Computed values

Formula  Space group  Case  Functional  Remark  Result  observed
rhombohedral C  R-3m  -  r2SCAN+rVV10  -  mean atomic volume 8.9 Å^3/atom  C (Fd-3m): volume = 5.67 Å³/atom (diffraction)
SiGe  I-4m2  -  r2SCAN+rVV10  -  mean atomic volume 16.9 Å^3/atom  -
trigonal Co5Fe2Pt3  P3m1  -  DFT-PBEsol  -  total magnetic moment per atom 1.43 Bohr magnetons per atom  -
PbZnSeTe  R3m  -  vdW-DF  -  mean atomic volume 32.4 Å^3/atom  -
fcc Fe  Fm-3m  -  DFT-PBE  not the ground state  average DOS within approximately ±0.2 eV of the Fermi level 1.491 states/eV per atom; mean carrier speed at the Fermi energy 3.710 10⁵ m/s; spin polarization near E_F 19.17 %; Voigt–Reuss–Hill shear modulus 137.3 GPa; Hill-averaged Young's modulus 336.6 GPa; C11 328.0 GPa  Young's modulus = 120 GPa (austenite (fcc), 1185 K, dynamic technique), C11 = 154 GPa (fcc, 1428 K); Fe (α bcc, Im-3m): shear modulus = 82 GPa
pyrochlore Lu2Ti2O7  Fd-3m  -  DFT-HSE06  -  calculated minimum vertical band gap 4.270 eV  -
WMoSe2Te2  P3m1  -  PBE+D3(BJ)  -  unit cell dimension a 3.381 angstrom; c 13.18 angstrom; ρ 8.822 g/cm³; mean nearest-neighbour (NN) spacing 2.597 angstrom; distance from molybdenum to the closest atom in its first coordination shell 2.536 angstrom; longest Mo–X distance (X = first-shell neighbor) 2.705 angstrom  -
monoclinic As3Bi2Br3Sc2  C2/m  -  PBE+D3(BJ)  -  E_f -0.90 eV atom⁻¹  -
tetragonal ordered K0.25Cs0.75Br0.25I0.25Cl0.5  P4/mmm  -  DFT-PBE  -  E_f -1.83 eV atom⁻¹  -
tetragonal AgPt2Zn  P4/mmm  (001) in-plane biaxial strain of -3%  DFT-PBE  -  average of the two in-plane principal stresses (tension taken as positive) -5.855 GPa  -
tetragonal ordered Si0.5Ge0.5O2  I4_1md  -  PBEsol+D3(BJ)  -  calculated bandgap 3.02 eV  -
rhombohedral AlNi2PTi2  R3m  -  DFT-PBE  -  directionally averaged hole effective mass (harmonic mean) 0.700 mₑ  -